* CaO₆PbTi₂ [No. 25]: DFT-PBE lowest zone-center optical phonon frequency (negative if imaginary) 78.14 cm^-1, direction-averaged optical dielectric constant 5.302, polarization-averaged long-wavelength refractive index 2.303
* hexagonal B₂Ta: DFT-PBE lowest zone-center optical phonon frequency (negative if imaginary) 397.6 cm^-1
* Sr2MgWO6 [I4/m], at 20 GPa: DFT-PBE (remark: doubtful) lowest zone-center optical phonon frequency (negative if imaginary) 77.39 cm^-1
* O₃SrTi [No. 221], under 20 GPa: DFT (LDA) lowest zone-center optical phonon frequency (negative if imaginary) 145.1 cm^-1, direction-averaged optical dielectric constant 6.138, polarization-averaged long-wavelength refractive index 2.478, Δn (ne − no) 0.000 [measured: O3SrTi (Pm-3m) at ambient pressure: electronic permittivity 6.2 (from n squared); O3SrTi (cubic perovskite, Pm-3m) at ambient pressure: refractive index 2.38 (at 633 nm, 298 K); O3SrTi (phase not stated) at ambient pressure: size of the birefringence 0.001 (single crystal, 99% 18O-substituted, ferroelectric, approximate low-temperature maximum, zero field, rotating analyzer)]
* Ge₅Pb₃ [No. 156]: PET-OMat-S (machine-learned potential) lowest zone-center optical phonon frequency (negative if imaginary) 18.05 cm^-1
* ScLa2AlO6 [R3]: SevenNet-l3i5 (machine-learned potential) lowest zone-center optical phonon frequency (negative if imaginary) 109.4 cm^-1
* Si₃Sn [No. 115], +1% (110) biaxial strain: SevenNet-0 (machine-learned potential) lowest zone-center optical phonon frequency (negative if imaginary) 125.0 cm^-1
* RuNi2Ga [Fm-3m]: vdW-DF lowest zone-center optical phonon frequency (negative if imaginary) 109.6 cm^-1
* SrAlSi [P-6m2]: PET-OMat-S (machine-learned potential) lowest zone-center optical phonon frequency (negative if imaginary) 113.4 cm^-1
* AgAsCl₆Cs₂ [No. 123]: PET-MAD-S 1.6 (machine-learned potential) lowest zone-center optical phonon frequency (negative if imaginary) -149.3 cm^-1
* PtSe₂, 2D sheet, +1.5% equibiaxial in-plane strain: DFT-r2SCAN lowest zone-center optical phonon frequency (negative if imaginary) 174.0 cm^-1
* rutile GeO₂, -0.5% (001) biaxial strain: PBE+D3(BJ)-ATM lowest zone-center optical phonon frequency (negative if imaginary) 144.1 cm^-1, direction-averaged optical dielectric constant 4.502, polarization-averaged long-wavelength refractive index 2.122 [measured: unstrained GeO2 (P42/mnm): electronic permittivity 4.1 (in the basal plane); unstrained GeO2 (crystalline, 6-coordinated Ge, P42/mnm): refractive index 2.016 (at 589 nm, mean over crystal directions if anisotropic)]
* TiTaC2 [Pmmn], +2.4% uniaxial strain along [100]: DFT-r2SCAN lowest zone-center optical phonon frequency (negative if imaginary) 115.1 cm^-1
* AuFeH₆K₂ [No. 123]: PET-OMat-S (machine-learned potential) lowest zone-center optical phonon frequency (negative if imaginary) 51.83 cm^-1
* B2NP [P3m1], +1% uniaxial strain along [1-100], other dimensions held: GFN1-xTB (tight binding) lowest zone-center optical phonon frequency (negative if imaginary) 266.9 cm^-1
* AgMo [No. 65], sheared by +0.75% between the [010] and [100] axes: PET-MAD-S 1.6 (machine-learned potential) lowest zone-center optical phonon frequency (negative if imaginary) 57.67 cm^-1
* Al₂Zr [No. 227]: PET-OMat-S (machine-learned potential) lowest zone-center optical phonon frequency (negative if imaginary) 152.5 cm^-1
* BiBrO [No. 62], +0.75% (001) biaxial strain: DFT-PBEsol lowest zone-center optical phonon frequency (negative if imaginary) 36.53 cm^-1, direction-averaged optical dielectric constant 6.686, polarization-averaged long-wavelength refractive index 2.586 [measured: BiBrO (layered BiBrO, P4/nmm): refractive index 2.2 (nanostructure, at 1550 nm, in the basal plane, spectral ellipsometry)]
* Al3In [Pm-3m], +1.5% biaxial strain in the (111) plane, other dimensions held: MACE-MPA-0 (machine-learned potential) lowest zone-center optical phonon frequency (negative if imaginary) 86.93 cm^-1
* NiSi₂ [No. 225], +1.2% (001) biaxial strain: DFT-PBE lowest zone-center optical phonon frequency (negative if imaginary) 290.6 cm^-1
* FPTa [No. 65]: MACE-MPA-0 (machine-learned potential) (remark: doubtful: it relaxed to a cell whose proportions differ from the given one's by over 8%) lowest zone-center optical phonon frequency (negative if imaginary) -113.9 cm^-1
* 4H-SiC [P63mc], +0.5% biaxial strain in the (0001) plane: non-SCC DFTB (tight binding) lowest zone-center optical phonon frequency (negative if imaginary) 201.0 cm^-1
* N₂SiZn [No. 156], +1.2% (0001) biaxial strain: DFT-PBE lowest zone-center optical phonon frequency (negative if imaginary) 165.7 cm^-1
* Al₃AsGa₂P₄ [No. 44]: MACE-MPA-0 (machine-learned potential) lowest zone-center optical phonon frequency (negative if imaginary) 79.78 cm^-1